- monoclinic Ti<sub>3</sub>MoSi<sub>2</sub>C<sub>6</sub> [C2, No. 5]: LDA density of states within about 0.4 eV of the Fermi level 0.461 states/eV per atom
- orthorhombic ordered Ta<sub>0.4</sub>Nb<sub>0.6</sub>C [Immm, No. 71], uniaxial strain ∥ [100]: -1.5%: PET-OMAD-S (machine-learned potential) energy relative to the unstrained cell 2.404 meV/atom, uniaxial stress, positive in tension -4.782 GPa
- LiRu3Si2 [P6/mmm]: PBE density of states within about 0.2 eV of the Fermi level 1.047 states/eV per atom, spin polarisation near the Fermi level 4.91 %, largest spin moment on one atom 0.361 μB
- SnGe7Pb4 [P3m1]: PET-MAD-S 1.6 (machine-learned potential) energy of formation 0.2 eV per atom
- orthorhombic Sn<sub>2</sub>NF<sub>4</sub>Br [Pmmm, No. 47]: LDA energy of formation -1.2 eV per atom
- tetragonal CoNi<sub>3</sub>Al<sub>8</sub> [P4/mmm, No. 123]: LDA density 4.310 g/cm³, mean distance to the nearest neighbour 2.413 Å, lattice constant a 3.952 Å, lattice constant c 11.12 Å, mean distance from the Al site to its first shell of neighbours 2.575 Å
- tetragonal Li<sub>2</sub>SrNb<sub>2</sub>O<sub>7</sub> [I4/mmm, No. 139], under biaxial strain of +3% in the (001) plane: PBEsol strain normal to the (001) plane -3.764 %
- orthorhombic HfWO<sub>5</sub> [Pmn2<sub>1</sub>, No. 31]: LAK (remark: doubtful: it includes the strain energy of another functional's geometry) energy of formation -2.9 eV per atom
- orthorhombic B<sub>2</sub>AsSb [Pmm2, No. 25]: r2SCAN energy of formation 0.2 eV per atom
- tetragonal AgAlTi<sub>2</sub>O<sub>6</sub> [P4/mmm, No. 123]: SevenNet-0 (machine-learned potential) volume 11 Å³ per atom
- Ga3AlAs3Sb [Cm], +0.8% uniaxial strain along [001]: r2SCAN volume 24 Å³ per atom
- cubic Li<sub>3</sub>Bi: PBEsol (remark: without LO-TO splitting) top optical phonon 323 cm⁻¹
- hexagonal ordered YIn<sub>0.5</sub>Ga<sub>0.5</sub>O<sub>3</sub> [P-6m2, No. 187]: PBEsol volume 13 Å³ per atom
- BO<sub>2</sub>N, freestanding sheet, +1% in-plane uniaxial strain perpendicular to the shortest lattice vector, other dimensions fixed: PBEsol (remark: doubtful) electron affinity 7.2 eV
- trigonal WZrS<sub>3</sub>Se [P3m1, No. 156], under biaxial strain of -2.4% in the (0001) plane: PBE+D3(BJ) volume 19 Å³ per atom
- orthorhombic ordered ZrSi<sub>0.5</sub>Ge<sub>0.5</sub> [Pmmm, No. 47]: LDA lowest optical phonon at the zone centre (negative if imaginary) 87.05 cm⁻¹
- HfZr3O8 [P-4m2], -4.5% biaxial strain in the (001) plane, other dimensions held: PET-OMAD-S (machine-learned potential) energy relative to the unstrained cell 90.17 meV/atom, mean in-plane stress, positive in tension -32.42 GPa
- hexagonal Ti<sub>4</sub>TeO<sub>3</sub> [P-6m2, No. 187]: PBE energy of formation -1.6 eV per atom
- hexagonal VN [P6<sub>3</sub>/mmc, No. 194]: PBE energy of formation -1.1 eV per atom [measured: VN (cubic, Fm-3m): formation enthalpy = -217 kJ/mol]
- orthorhombic Ga<sub>3</sub>N<sub>2</sub>As [Imm2, No. 44]: PBE lattice constant a 3.482 Å, lattice constant b 10.51 Å, lattice constant c 4.929 Å, density 5.744 g/cm³, mean distance to the nearest neighbour 2.061 Å, shortest distance from As to its first shell of neighbours 2.380 Å
- monoclinic InGa<sub>5</sub>N<sub>6</sub> [Cm, No. 8], uniaxial strain ∥ [001]: +2%: GLLB-SC hole mass (harmonic mean over directions) 0.460 m_e
- delta-MoN [P63mc]: PET-OMAD-S (machine-learned potential) volume 10 Å³ per atom [measured: volume = 10.01 Å³/atom (diffraction)]
- rhombohedral Mn<sub>2</sub>RuNbO<sub>6</sub> [R3, No. 146]: r2SCAN+rVV10 (remark: not the ground state; doubtful) net moment 0.9 μB per atom
- Li3SeS2 [P4/mmm], at 10 GPa: PBEsol density of states within about 0.2 eV of the Fermi level 0.249 states/eV per atom
- wurtzite BP [P63mc]: GFN1-xTB (tight binding) (remark: without LO-TO splitting) top optical phonon 789 cm⁻¹ [measured: BP (zinc blende, F-43m): highest zone-centre phonon = 794 cm⁻¹ (300 K, Raman scattering)]
- tetragonal Ba<sub>2</sub>TiRuO<sub>6</sub> [P4/mmm, No. 123], under biaxial strain of -1% in the (001) plane: PBEsol net moment 0.0 μB per atom
- rhombohedral CaZnPI [R3m, No. 160]: PET-MAD-S 1.6 (machine-learned potential) (remark: without LO-TO splitting) top optical phonon 289 cm⁻¹
- anatase TiO2 [I41/amd]: PET-MAD-S 1.6 (machine-learned potential) (remark: without LO-TO splitting) top optical phonon 603 cm⁻¹ [measured: highest zone-centre phonon = 639 cm⁻¹ (anatase, powder, Raman)]
- trigonal Na<sub>2</sub>Li<sub>2</sub>Se<sub>3</sub>O [P3m1, No. 156]: PBE volume 21 Å³ per atom
- MnPTe3 [R-3]: PBE net moment 0.4 μB per atom
- MoSSe, freestanding sheet, under an in-plane biaxial strain of +1%: HSE06@PBE (remark: doubtful) ionization potential 5.4 eV
- rhombohedral SbI3 [R-3], +1% biaxial strain in the (0001) plane: PBE+D3(BJ) strain normal to the (0001) plane -0.622 %